Within DFT (PBEsol), FeTi2H2 in No. 139 is found to have a volume of 9.2 Å³ per atom.

Y2CN2O2 in No. 194 (uniaxial strain ε = +0.75% along [0001]) was studied in DFT (r2SCAN), where its volume equals 14.0 Å³ per atom.

Within hybrid DFT (HSE06), orthorhombic CrB is found to have a volume of 8.0 Å³ per atom. Experiment gives it a volume of 8.50 Å³/atom (diffraction).

Co7Rh in No. 225 was studied in PET-OMat-S (machine-learned potential), where its volume equals 11.4 Å³ per atom.

Within DFT (r2SCAN), GaZrSc2 in No. 123 is found to have a volume of 21.3 Å³ per atom.

Within DFT (r2SCAN), LT-PtTiGe (uniaxial strain ε = -1% along [001]) is found to have a volume of 17.5 Å³ per atom.

Ir2TiCaGe in No. 119 was studied in hybrid DFT (HSE06), where its volume equals 18.4 Å³ per atom.

Within PET-OMAD-S (machine-learned potential), Ag2BaGe2 in No. 139 is found to have a volume of 22.1 Å³ per atom. When it is measured, the volume is 22.42 Å³/atom (diffraction).

SrYAl2Ga2 in Imm2 was studied in DFT (LDA), where its volume equals 20.0 Å³ per atom.

VTi2Si2 in No. 127 was studied in DFT (r2SCAN), where its volume equals 14.4 Å³ per atom.

SnPb3STe3 in No. 160 was studied in r2SCAN+rVV10, where its volume equals 31.4 Å³ per atom.

Rb2H2Te in No. 15 was studied in DFT (PBEsol), where its volume equals 29.8 Å³ per atom.

Na6OSe2 in No. 164 was studied in r2SCAN+D4, where its volume equals 19.8 Å³ per atom.

Within hybrid DFT (HSE06), Ti2TaCu3 in P2/m is found to have a volume of 14.5 Å³ per atom.

SnZnPbS3 in No. 156 was studied in DFT (PBEsol), where its volume equals 21.7 Å³ per atom.

Bi3ScLu5Te3 in No. 8 was studied in DFT (r2SCAN), where its volume equals 28.3 Å³ per atom.